Mo3N (P6322)
functional: DFT (r2SCAN)
average volume per atom: 13.1 Å3/atom

Li5 P1 S1 (P4/mmm)
functional: SCAN
average volume per atom: 14.1 Å3/atom

Y2SiS (C2/m)
functional: DFT-PBEsol
average volume per atom: 22.2 Å3/atom

Al4 Nb1 Ti3 (C2)
functional: BEEF-vdW
average volume per atom: 16.5 Å3/atom

Rh1 Zr1 (Pnma)
functional: rMS-RPBEl
average volume per atom: 18.1 Å3/atom
measured: volume 19.66 Å³/atom (diffraction)

Ge1 La3 (I4/mmm)
functional: DFT (r2SCAN)
average volume per atom: 29.3 Å3/atom

AlTaO4 (aluminum orthotantalate) (I4_1md)
functional: PET-OMAD-S (machine-learned potential)
average volume per atom: 10.3 Å3/atom
measured: AlTaO4 (C2/m): volume 11.73 Å³/atom (diffraction)

As2 Ca1 Mn1 Rh1 (F222)
functional: DFT (r2SCAN)
average volume per atom: 17.5 Å3/atom

half-Heusler ZrCoAs, biaxially strained by -2.4% in the (001) plane
functional: DFT (LDA)
average volume per atom: 15.1 Å3/atom

Ba2 Br2 Ca1 Cl1 Sb1 (P4/mmm)
functional: MS1
average volume per atom: 40.8 Å3/atom

Cu2HgTiS4 (I-42m)
functional: DFT (r2SCAN)
average volume per atom: 20.2 Å3/atom

Co3 Ge2 Zn1 (P6/mmm)
functional: MACE-MPA-0 (machine-learned potential)
average volume per atom: 14.1 Å3/atom